1. EuSrO2 (europium strontium oxide) (P2/m), +3.6% uniaxial strain parallel to [001]: GGA-PBE lattice parameter a 6.253 Å, b-axis length 3.594 Å, c-axis length 9.201 Å, D_calc 6.543 g/cm^3, nearest-neighbor distance averaged over all atoms 2.562 Å, minimum distance from O to its nearest neighbors 2.546 Å
2. In3P2As (P3m1): PBEsol+D3(BJ)-ATM V/N 25.6 Å³/atom
3. MnBr2 (manganese bromide) (C2/m), at 3 gigapascals: rev-vdW-DF2 lattice parameter a 6.464 Å, b-axis length 3.736 Å, c-axis length 5.887 Å, D_calc 5.016 g/cm^3, nearest-neighbor distance averaged over all atoms 2.635 Å, minimum distance from Mn to its nearest neighbors 2.635 Å; vs experimental value: MnBr2 (P-3m1) at ambient pressure: density 4.385 g/cm³ (298 K, specific gravity 25/4 C)
4. Cr3Nb5VO21 (Cm): PBE+U magnetization M 0.20 μB per atom
5. Ni6MgAlC2 (nickel magnesium aluminum carbide) (P4/mmm), at 5 gigapascals: AM05 V/N 10.3 Å³/atom
6. intermetallic Ag2Bi (P6/mmm): PBE+D3(BJ) DOS within ~0.2 eV of EF 0.386 states/eV per atom, ⟨vF⟩ 8.926 10⁵ m/s
7. ordered W0.5Mo0.5S2 (P-6m2): SCAN computed Eg 1.02 eV; vs experimental value: W0.5Mo0.5S2 (alloy, P63/mmc): band gap 1.4 eV (photoluminescence at ambient conditions)
8. IrPt2NiSi4 (iridium platinum nickel silicide) (Pm), biaxially strained by +3% in the (100) plane, cell otherwise fixed: GGA-PBE DOS within ~0.2 eV of EF 0.281 states/eV per atom